[LC-ωPBE] orthorhombic indium vanadate, geometry: r2SCAN: calculated electronic band gap = 10.25 eV
[B3LYP] rock-salt potassium fluoride: unit cell dimension a = 5.395 Å; vs lab value: a = 5.347 Å (298 K)
[MS2] Co3Al2Si3O12 (space group Ia-3d): unit cell dimension a = 11.429 Å; vs lab value: a = 11.46 Å (diffraction)
[B3LYP] chalcostibite copper antimony disulfide, after r2SCAN+rVV10 structural relaxation: calculated minimum vertical gap between the valence and conduction bands = 2.08 eV; vs lab value: smallest direct gap = 1.45 eV (powder, diffuse reflectance)
[B3LYP] La2Ti2O7 (space group P21): clamped-ion dielectric permittivity ε(∞) = 4.62
[r2SCAN+D4] zincochromite (zinc chromite) (remark: without LO-TO splitting): maximum zone-center phonon frequency (no LO-TO splitting) = 692 cm^-1; vs lab value: highest zone-centre phonon = 684 cm⁻¹ (cubic normal spinel, powder, 300 K, Raman)
[revTPSS] PdSc (space group Pm-3m): unit cell dimension a = 3.278 Å; vs lab value: a = 3.283 Å (CsCl type)
[rVV10] c-zirconium(IV) nitride: unit cell dimension a = 6.847 Å; vs lab value: a = 6.74 Å (powder)
[BEEF-vdW] Co3Lu (space group R-3m): cell volume per atom = 14.3 Å3/atom
[HSEsol] EuBiW2O9 (space group Pnma): calculated electronic band gap = 2.84 eV
[PBE+D3] PbF2 (space group Fm-3m): transverse optical phonon frequency at the Γ point = 106 cm^-1; vs lab value: zone-centre TO phonon = 102 cm⁻¹ (fluorite, infrared-active F1u mode)
[HSEsol] NaCl-type strontium selenide: formation energy from the elements = -2.30 eV/atom; vs lab value: formation enthalpy = -385.8 kJ/mol (298 K)
[LAK] 2H-WSe2 (space group P63/mmc): formation energy from the elements = -0.50 eV/atom; vs lab value: formation enthalpy = -185.3 kJ/mol, or -0.6402 eV/atom (298 K)
[DFT-r2SCAN] pseudo-hollandite Cr5TlSe8: unit cell dimension a = 18.954 Å, cell parameter along the b axis = 3.667 Å, c-axis length = 9.091 Å, β = 105.28 degrees; vs lab value: a = 18.699, b = 3.594, c = 8.942 Å (diffraction, on the paper's own axes)
[revPBE+D3] antifluorite diberyllium boride: aggregate shear modulus = 123 GPa, isotropic modulus of elasticity E = 295 GPa, effective isotropic Poisson ratio = 0.195, elastic modulus C11 = 286 GPa, elastic modulus C12 = 98.4 GPa, elastic modulus C13 = 98.4 GPa; vs lab value: shear modulus = 123 GPa (ceramic, ultrasonic velocity)
[r2SCANh] CrB-type niobium monoboride: Debye temp. = 784 K; vs lab value: Debye temperature = 566 K (calorimetric, traces of Nb3B2, low-temperature specific heat)